[GW (G0W0@PBE)] B1 calcium telluride: computed band gap = 2.97 eV [experimental value: optical gap 4.1 eV]